r2SCAN run on O2 Sr1 (C2/c, monoclinic) finished: cell volume per atom = 15 Å3/atom [experiment: O2 Sr1 (I4/mmm): volume 13.76 Å³/atom (diffraction)]
optB86b-vdW run on Co1 Si1 Tl1 (P2_1/m, monoclinic) (remark: doubtful: it relaxed to a cell whose proportions differ from the given one's by over 8%) finished: electronic DOS in a window of about ±0.2 eV centered on the Fermi energy = 0.516 states/eV per atom
r2SCAN run on Cs2 K1 La3 Te6 (C2/m, monoclinic), with the lattice vectors of Cs2KAc3Te6 finished: low-frequency dielectric constant = 14
r2SCAN run on RbLiSe (P-6m2) (remark: doubtful) finished: hole effective mass m_h* harmonically averaged over directions = 1.087 m_e
AM05 run on KBiSe2 (R3m), at 3 GPa finished: theoretical smallest direct gap = 1.437 eV [experiment: KBiSe2 (alloy, Fm-3m) at ambient pressure: band gap 0.84 eV (diffuse reflectance)]
r2SCAN+D3(BJ) run on Ag2 Lu2 O5 Se2 Sr3 (I4/mmm, tetragonal) finished: lowest Γ-point phonon frequency excluding acoustic modes (imaginary reported as negative) = -86.81 1/cm, ε_∞ (isotropic average) = 5.188, n_avg (long-wavelength limit, mean over directions) = 2.278
r2SCAN+D3(BJ)-ATM run on Cs1 Rb1 Se1 Zn1 (F-43m, cubic) (remark: without LO-TO splitting) finished: highest Γ-point phonon frequency = 92 1/cm
PBEsol run on Au4 Ba3 Sn2 Sr1 (C2, monoclinic) finished: ΔH_f = -0.7 eV atom⁻¹
PBEsol run on WNi3 (Pm-3n) finished: ΔH_f = -0.1 eV atom⁻¹
r2SCAN run on BePb2Sn3Te6 (C2/m) finished: mean distance d_avg of the 6 nearest atoms from the Be site = 2.928 Å
PBEsol run on Al2 S2 Te1 (I4_1md, tetragonal) finished: ΔH_f = -0.9 eV atom⁻¹
r2SCAN+D3(BJ) run on Al1 Rh4 Ti1 Zn2 (P4/mmm, tetragonal) finished: electronic DOS in a window of about ±0.2 eV centered on the Fermi energy = 0.205 states/eV per atom
r2SCAN+D3(BJ)-ATM run on K2HfCl2I4 (C2/m) finished: ΔH_f = -1.8 eV atom⁻¹
PBEsol run on Sr2LaFeO6 (Fm-3m) (remark: not the ground state) finished: elastic stiffness c11 = 266.9 GPa, elastic stiffness c12 = 75.65 GPa, elastic stiffness c44 = -29.21 GPa, max. atomic spin moment m_s = 2.341 μ_B
PET-MAD-S 1.6 (machine-learned potential) run on B1 In3 N5 Sc1 (R3m, rhombohedral) finished: cell volume per atom = 14 Å3/atom
r2SCAN run on Cu1 Pt4 (I4/m, tetragonal) (remark: without LO-TO splitting) finished: highest Γ-point phonon frequency = 182 1/cm
r2SCAN run on Li1 N1 S1 Th1 (R-3m, rhombohedral) finished: theoretical density = 6.608 g/cm^3, mean nearest-neighbour (NN) spacing = 2.412 Å, lattice parameter a = 4.023 Å, c = 30.67 Å, mean distance d_avg of the 4 nearest atoms from the S site = 2.456 Å
LDA run on Zr4PdAu (I422) finished: lowest Γ-point phonon frequency excluding acoustic modes (imaginary reported as negative) = 94.08 1/cm
r2SCAN run on Au1 Cu1 In4 (I422, tetragonal) finished: 300 K lattice-scattering resistivity in the basal plane = 11.90 μΩ-cm, c-axis resistivity due to electron-phonon scattering at room temperature = 10.40 μΩ-cm, electron-phonon mass enhancement parameter λ = 0.623, electronic mean free path at room temperature = 9.076 nm
PBEsol run on Au2 Br4 Cs1 Rb5 (C2/m, monoclinic), biaxially strained by -0.5% in the (001) plane finished: E(ε) − E(0) = 0.096 meV/atom, mean biaxial stress (tension positive) = -0.075 GPa
HSE06 run on As2 Ga2 In1 Sb1 (Cm, monoclinic) finished: cell volume per atom = 27 Å3/atom
MACE-MPA-0 (machine-learned potential) run on Cd1 S2 Se4 Zn5 (P1, triclinic) finished: G_H = 24.92 GPa, modulus of elasticity (Hill average) = 65.22 GPa, Hill-averaged Poisson ratio = 0.309, longitudinal wave velocity of the polycrystalline aggregate = 4.318 km s⁻¹, polycrystalline shear wave velocity = 2.272 km s⁻¹, elastic Debye temperature θ_D = 264.1 K
r2SCAN run on Ti4CuC2Sb (P-6m2) finished: cell volume per atom = 14 Å3/atom
PET-MAD-S 1.6 (machine-learned potential) run on Al4 Cu1 Pt1 Zr2 (Amm2, orthorhombic) finished: cell volume per atom = 17 Å3/atom